Simulation summary

According to r2SCAN, Ni2B in I4/mcm has a volume of 9 Å³ per atom. Measurements on it find a volume of 8.82 Å³/atom (diffraction).
According to r2SCAN, SmAu3Al7 in R-3c has a volume of 18 Å³ per atom. As measured, it has a volume of 17.86 Å³/atom (diffraction).